Simulation summary

Formula, Space group, Case, measured, Functional, Remark, Result
Ba2AgAuAs2, P-6m2, -, -, r²SCAN-L, -, electronic density of states near the Fermi level (within about 0.4 eV) 0.066 states/eV per atom
CuMnTe2, P-4m2, -, -, optPBE-vdW, -, electronic density of states near the Fermi level (within about 0.4 eV) 0.447 states/eV per atom; spin polarization P close to the Fermi level 73.20 %; largest local magnetic moment (spin contribution) 3.911 μB
Zr2ZnIn, P4/mmm, "neutral In interstitial, 32-atom cell", -, r²SCAN+SOC, doubtful: a label or description may not fit the structure that was computed, electronic density of states near the Fermi level (within about 0.4 eV) 0.704 states/eV per atom
Cu8In3Sn, Cm, "neutral copper vacancy (site 1 of 4), 36-atom cell", -, HISS, -, electronic density of states near the Fermi level (within about 0.4 eV) 0.176 states/eV per atom
Hf3Ta2Ge3, P63/mcm, -, -, hybrid DFT (HSE06), -, electronic density of states near the Fermi level (within about 0.4 eV) 0.417 states/eV per atom
CrPd6Zn, Pmmm, -, -, DFT-PBEsol, -, electronic density of states near the Fermi level (within about 0.4 eV) 0.990 states/eV per atom; largest local magnetic moment (spin contribution) 2.740 μB
TiMo2Al, F-43m, "nickel on the aluminum site, 1 in 16", -, DFT (r2SCAN), -, electronic density of states near the Fermi level (within about 0.4 eV) 0.783 states/eV per atom
ZrTiNi2Ge4, P4mm, "bismuth on the germanium site (site 1 of 3), 1 in 16", -, r²SCAN+rVV10, -, electronic density of states near the Fermi level (within about 0.4 eV) 0.652 states/eV per atom
WNi12Zn3, P4/mmm, "cobalt on the nickel site (site 4 of 5), 8.33% Co", -, hybrid DFT (HSE06), -, electronic density of states near the Fermi level (within about 0.4 eV) 0.290 states/eV per atom; spin polarization P close to the Fermi level -33.46 %; net spin magnetic moment per cell 4.496 μB; largest local magnetic moment (spin contribution) 1.992 μB
Sc3CoIn, P63/mmc, "rhodium on the cobalt site, 1 in 6", -, SCAN+rVV10, -, electronic density of states near the Fermi level (within about 0.4 eV) 0.781 states/eV per atom
LaHfP2, R-3m, "neutral boron in an interstitial position, 28-atom cell", -, TM, -, electronic density of states near the Fermi level (within about 0.4 eV) 0.364 states/eV per atom
Mg2RhCoSb2, Ibam, -, -, HISS, -, electronic density of states near the Fermi level (within about 0.4 eV) 0.218 states/eV per atom; spin polarization P close to the Fermi level -5.08 %; largest local magnetic moment (spin contribution) 1.884 μB
Hf4Zr3C7, R3m, "neutral hafnium vacancy (site 2 of 4), 42-atom cell", -, r²SCAN+SOC, -, electronic density of states near the Fermi level (within about 0.4 eV) 0.251 states/eV per atom
RhAl5, I4/mcm, "neutral Al vacancy (9-fold site), 48-atom cell", -, optB88-vdW, -, electronic density of states near the Fermi level (within about 0.4 eV) 0.335 states/eV per atom
RhPt3, Fmmm, -, "RhPt3 (alloy, Fm-3m): Young's modulus = 201.3 GPa (compiled from Darling)", DFT-PBEsol, -, electronic density of states near the Fermi level (within about 0.4 eV) 1.565 states/eV per atom; Voigt–Reuss–Hill shear modulus 97.42 GPa; aggregate Young's modulus Y (VRH) 262.9 GPa; polycrystalline Poisson's ratio ν (Hill average) 0.349; v_L (polycrystal) 4.644 km/s; v_t (polycrystal) 2.235 km/s
Sr2Pt4AlGe3, P-4m2, "neutral germanium vacancy (5-fold site), 30-atom cell", -, DFT (r2SCAN), -, electronic density of states near the Fermi level (within about 0.4 eV) 0.469 states/eV per atom